GeSi₃C₃Sn (space group P3m1, no. 156), indium on the germanium site (InGe), 1 out of 4; SevenNet-0 (machine-learned potential); ΔE_sub: 0.23 eV
YCuAs₂ (space group P4/nmm, no. 129), zinc on the arsenic site (ZnAs) (8-fold site), 1 out of 16; GGA-PBEsol; near-Fermi-level density of states (DOS, window half-width ≈ 0.4 eV): 0.219 states/eV per atom
CdAgAsO₄ (space group Cmcm, no. 63); r²SCAN (remark: doubtful: it includes the strain energy of another functional's geometry); heat of formation: -1.19 eV atom⁻¹
In₄GaAs₅(11-20) surface (space group R3m, no. 160), 8.5 Å thick layer; WC; CBM depth below vacuum: 3.90 eV
Hf4CN3 (space group Cmmm), Zr substituting for Hf (next to 2 C and 4 N), 25% Zr; r²SCAN; near-Fermi-level density of states (DOS, window half-width ≈ 0.4 eV): 0.253 states/eV per atom
Sc₃PO₇ (space group R3m, no. 160); SevenNet-0 (machine-learned potential); G_Hill: 28.45 GPa; Young's modulus (Voigt–Reuss–Hill average): 78.55 GPa; elastic modulus C11: 123.6 GPa; elastic modulus C12: 88.58 GPa; elastic modulus C13: 101.7 GPa; elastic modulus C33: 186.8 GPa
Sr₂SnSbP₂ (space group P4mm, no. 99); GGA-PBE; atomic volume: 29.1 A^3/atom
Sn2SiGeS8, sheet; HSE06@PBE; theoretical VBM–CBM gap: 1.50 eV
InAlAsSb(11-20) surface (space group R3m, no. 160), 8.6 Å thick layer; PET-OMat-S (machine-learned potential); surface energy: 0.34 J/m^2
NaTl-type LiZn (space group Fd-3m, no. 227); GGA-PBE; lattice constant a: 6.168 angstrom; ρ: 4.093 g/cm³; mean nearest-neighbour distance: 2.671 angstrom; min. internuclear distance: 2.671 angstrom [experiment: a = 6.209 Å]
Bi4S3Se3 (space group C2/m), sheet, 1 layer; PBE+D3(BJ); mean nearest-neighbour distance: 2.812 angstrom; vertical distance between the top and bottom atoms: 6.962 angstrom; lattice constant a: 4.061 angstrom; b: 7.036 angstrom
In₂Ga₂AlP₅(11-20) surface (space group R3m, no. 160), 6.0 Å thick layer; GGA-PBEsol; ionization potential (IP): 5.40 eV
NbMoS₄ (space group Cm, no. 8), arsenic on the sulfur site (AsS) (site 1 of 4), 1 out of 24; PBE+D3(BJ); ΔE_sub: 1.94 eV
Ru (space group Fm-3m), (111) surface, 6.6 Å film; GGA-PBE; electron work function: 5.03 eV [experiment: Ru (hexagonal close packed, P63/mmc): work function = 4.71 eV]
TiSi(100) surface (space group Cmmm, no. 65), 7.3 Å thick layer; RPBE (remark: doubtful: it includes the strain energy of another functional's geometry); surface energy: 1.38 J/m^2
RuCoAl₂ (space group P4/mmm, no. 123), neutral cobalt vacancy (VCo), 32-atom supercell, referenced to the pure elements; GGA-PBEsol; formation energy E_f: 1.56 eV